Calculated properties

Within HSEsol, MoZn3Ga3 in R-3m, no. 166 is found to have a calculated band gap of 0.00 eV. Within mBEEF, CaAgGa2Si in Imm2 is found to have a calculated band gap of 0.00 eV. GaAl2P2As in P3m1, no. 156 was studied in DFT-HSE06, where its calculated band gap equals 2.11 eV. MgTe in F-43m, no. 216 (uniaxially strained by +2.4% along [001], zero transverse strain) was studied in DFT-r2SCAN, where its calculated band gap equals 2.96 eV. As measured, unstrained MgTe (F-43m) has a band gap of 3.67 eV (2 K). YScAl2N4 in C2/m, no. 12 (+3% biaxial strain parallel to (001)) was studied in RS-DDH, where its calculated band gap equals 1.68 eV. Within r²SCAN+D3(BJ)-ATM, Ag2ZnO4 in I41/a, no. 88 is found to have a calculated band gap of 1.06 eV. Zr2N2O in I4/mmm, no. 139 (-0.8% biaxial strain parallel to (001)) was studied in DFT-HSE06, where its calculated band gap equals 2.75 eV. SrCaCl4 in P4/mmm was studied in DFT-HSE06, where its calculated band gap equals 6.28 eV. Within HISS, hcp Zn in P63/mmc (started as hcp) is found to have a calculated band gap of 0.00 eV. Experiment gives Zn (P63/mmc) a band gap of 0 eV (a metal, no gap). CsSnFBr2 in P21/m, no. 11 (under an applied pressure of 3 GPa) was studied in DFT-HSE06, where its calculated band gap equals 3.66 eV. AlGa2P2Sb in Cm was studied in GW (G₀W₀@HSE06), where its calculated band gap equals 1.72 eV. LaPdGeN in P4/nmm, no. 129 was studied in HSE12s+SOC, where its calculated band gap equals 0.00 eV. NbTiC in Pmmn, no. 59 was studied in DFT-HSE06, where its calculated band gap equals 0.00 eV. Within DFT-HSE06, Sr3PtO4 in I4/mmm, no. 139 is found to have a calculated band gap of 3.23 eV. LuPd in P21/m, no. 11 was studied in DFT-HSE06, where its calculated band gap equals 0.00 eV. ordered TaMoGe0.5Si0.5 in P4mm, no. 99 was studied in DFT-HSE06, where its calculated band gap equals 0.00 eV. Within DFT-PBEsol, B2PSb in R3m (-1% uniaxial strain along [11-20]) (remark: doubtful: the gap is so narrow that the bands may be crossed or inverted) is found to have a calculated band gap of 0.05 eV. Within DFT (LDA), HgInPSe in R3m, no. 160 (remark: doubtful: the gap is so narrow that the bands may be crossed or inverted) is found to have a calculated band gap of 0.10 eV. Within DFT-HSE06, BaAlAu2Ga in I-4m2, no. 119 is found to have a calculated band gap of 0.00 eV. Within DFT-HSE06, Ta3InB in Pm-3m (on the lattice of Zr3InB) is found to have a calculated band gap of 0.00 eV. Within DFT-PBEsol, PtHg5 in Cmmm is found to have a calculated band gap of 0.00 eV. RbBa2TaO5 in Immm, no. 71 (+1.6% biaxial strain parallel to (010)) was studied in evGW0@PBEsol, where its calculated band gap equals 4.68 eV. CsKPdGe2 in P-6m2, no. 187 was studied in DFT-HSE06, where its calculated band gap equals 0.87 eV. ordered GaAs0.8Sb0.2 in R3m, no. 160 (under an applied pressure of 6 GPa) was studied in PBE0, where its calculated band gap equals 1.54 eV.